HSE06 gives trigonal F2Pb2Se (space group #164) a calculated bandgap of 2.3 eV.
HSE06 gives LuS2 (space group P21/c) an average volume per atom of 19 A^3/atom.
HSE06 gives cubic Cs2GaH6Tl (space group #225) a calculated bandgap of 0.9 eV.
r2SCAN, quasi-harmonic to first order predicts that hexagonal Al2Pt3Sr (space group #191) has an axial thermal expansivity (1/c)(dc/dT) at room temperature from the r2SCAN meta-GGA of 7.0 ×10⁻⁶ K⁻¹.
HSEsol gives cubic Br6CuRb2Sb (space group #225) a calculated bandgap of 1.1 eV.
r2SCAN gives tetragonal OV8 (space group #136) a magnetic moment of 0.0 Bohr magnetons per atom.
r2SCAN gives YNiZn4 (space group P-6m2) a B0 of 105 GPa.
r2SCAN+rVV10 predicts that hexagonal Ag2CuTe3Tl3 (space group #189) has a modulus of rigidity of 13.8 GPa and a tensile modulus of 36.8 GPa.
r2SCAN predicts that orthorhombic CeIrSi2 (space group #63) has an average volume per atom of 19 A^3/atom.
r2SCAN gives tetragonal O7Os2Sr (space group #139) a magnetic moment of 0.0 Bohr magnetons per atom.
r2SCAN+D4 gives Hg5Al2Cl8 (space group P-1) a magnetic moment of 0.0 Bohr magnetons per atom.
HSE06 gives orthorhombic AgF4Rb2 (space group #64) a calculated smallest valence-to-conduction band separation at the same k-point of 2.62 eV.
PBE predicts that CsMo3Se3 (space group P63/m) has a magnetic moment of 0.0 Bohr magnetons per atom.
r2SCAN gives hexagonal CLu2Te (space group #194) a B0 of 99 GPa.
Measurements on Cu2NaNbS4 (Ama2) find a volume of 23.40 Å³/atom (150 K, diffraction). PBE gives orthorhombic Cu2NaNbS4 (space group #40) an average volume per atom of 25 A^3/atom.
HSE06+D3 predicts that trigonal P2S6Sn (space group #149) has a ΔEf of -0.4 eV per atom.
When Al2O3 (α, R-3c) is measured, the band gap is 8.8 eV (direct). r2SCAN gives Al2O3 (space group Pbcn) a calculated bandgap of 6.6 eV.
PBE predicts that hexagonal NiZnZr (space group #189) has a ρ of 7.57 g/cm3, a ΔE vs. competing phases of -52 meV/atom, an atomization energy per atom of 4.46 eV per atom and a DOS(EF) of 0.71 per eV per atom.
PBE predicts that triclinic AgF6Ti (space group #2) has a largest atomic magnetic moment of 0.55 Bohr magnetons, a μ0M of 0.00 T and an energy by which FM order is favored over the best competing order of -12 meV per magnetic atom.
r2SCAN predicts that LiCeCo (space group Pnma) has a ρ of 6.25 g/cm3, an atomization energy per atom of 3.41 eV per atom and a DOS(EF) of 0.41 per eV per atom.
r2SCAN predicts that cubic TaTc (space group #221) has a ρ of 14.52 g/cm3, a ΔE vs. competing phases of -181 meV/atom, an atomization energy per atom of 7.69 eV per atom and a DOS(EF) of 0.21 per eV per atom.
r2SCAN+rVV10 gives orthorhombic BaS3Ti (space group #36) a ΔEf of -2.0 eV per atom.
the Hubbard-I limit (on PBEsol, with multiplets scaled to measurement) predicts that rhombohedral B2EuO6Zr (space group #167) has a valence of the f ion in the Hubbard-I limit of 2.
r2SCAN predicts that rhombohedral AlF6La (space group #166) has a ρ of 5.04 g/cm3 and an atomization energy per atom of 5.75 eV per atom.
DFT (HSE06) gives NiO (space group Fm-3m) (start: HSE06) a HSE06 generalized Kohn–Sham gap underlying the G₀W₀ calculation of 4.45 eV.
Experiment gives Co2NiO4 (spinel, Fd-3m) a density of 5.99 g/cm³ (powder, theoretical (X-ray) density). r2SCAN+U predicts that inverse spinel Co2NiO4 (space group #91) has a ρ of 5.90 g/cm3 and a ΔE vs. competing phases of 36 meV/atom.
PBE gives tetragonal NiO4SmSr (space group #107) a ΔEf of -2.3 eV per atom.
r2SCAN predicts that AgBr (space group F-43m) has a magnetic moment of 0.0 Bohr magnetons per atom.
r2SCAN gives Lu3MgH6 (space group P-3m1) a ΔEf of -0.6 eV per atom.
r2SCAN predicts that orthorhombic As3Co3Mn2V (space group #44) has a largest atomic magnetic moment of 3.61 Bohr magnetons, a μ0M of 0.65 T, an abs(P(EF)) of 100 % and an energy by which FM order is favored over the best competing order of 68 meV per magnetic atom.
r2SCAN predicts that orthorhombic B2FeMnW (space group #44) has a largest atomic magnetic moment of 2.55 Bohr magnetons, a μ0M of 0.00 T, an abs(P(EF)) of 0.0 % and an energy by which FM order is favored over the best competing order of -89 meV per magnetic atom.
a study of an altermagnet's splitting in HSE06 (with r2SCAN's k-mesh correction) gives chalcopyrite As2GeMn a HSE06 mean altermagnetic band splitting of 0.038 eV.